Compound & Symmetry & System & Functional & Remark & Result & measured \\
\hline
BN & P-6m2 & at 8 GPa & r²SCAN+rVV10 & - & mean atomic volume 7.8 A^3/atom & BN (F-43m) at ambient pressure: volume 5.91 Å³/atom (diffraction) \\
ordered Mg0.4Zn0.6S & No. 160 & - & PBE & - & E_f -1.04 eV/atom & - \\
ordered LiAgSnSb1.5As0.5 & No. 42 & -0.8% biaxial strain in the (100) plane & PBE & - & length of lattice vector a 9.329 Å; b 9.343 Å; length of lattice vector c 12.38 Å; density 5.584 g/cm^3; ⟨dNN⟩ 2.713 Å; shortest center-to-vertex distance in the Li coordination polyhedron 2.743 Å & - \\
Cu3Si4O12 & No. 204 & - & PBEsol & - & DOS within ~0.4 eV of EF 0.342 states/eV per atom; spin polarization ratio near the Fermi energy 31.87 %; highest spin moment of any atom 0.187 μB & - \\
ordered PbTi0.5Hf0.5O3 & No. 25 & -1% biaxial strain in the (001) plane & PBE & doubtful & CBM effective mass 1.02 mₑ & - \\
B20 cobalt monogermanide & No. 198 & at 6 GPa & HSE06 & - & theoretical E_gap 0.00 eV & CoGe (P213) at ambient pressure: band gap 0 eV (metallic, no gap) \\
ordered In0.25Ga0.75Se & No. 156 & -2.4% uniaxial strain along [11-20] & HSE06+D3(BJ) & - & theoretical minimum vertical band gap 1.584 eV & - \\
MgSnAs2 & No. 160 & - & SevenNet-0 (machine-learned potential) & without LO-TO splitting & highest phonon wavenumber at q = 0 (without LO–TO splitting) 273 cm-1 & - \\
GeSb2SeTe3 & - & two-dimensional crystal, -0.5% uniaxial strain along a shortest lattice vector & PBE & doubtful: the k-points may have missed a band edge, or a crossing of bands & valence band maximum below the vacuum level 4.91 eV & - \\
1T-HfSe2 & P-3m1 & +0.8% uniaxial strain along [11-20] & HSE06@PBE & - & theoretical E_gap 1.02 eV & unstrained HfSe2 (P-3m1): band gap 1.13 eV \\
CdO (cadmium(II) oxide) & - & two-dimensional crystal, +2.4% biaxial strain in its plane & PBE & - & maximum zone-centre phonon frequency ω_max of the modelled cell 395.6 cm-1; elastic strain energy 20.19 meV/atom; mean normal membrane stress (tension positive) 2.715 N/m & - \\
antiferrodistortive STO & - & +1.5% biaxial strain in the (001) plane, other dimensions held & rigid-ion Morse (force field) & doubtful: this method may have relaxed the cell to another structure than the given one & lowest optical-branch frequency at the BZ center (negative for an imaginary mode) 156.9 cm-1 & - \\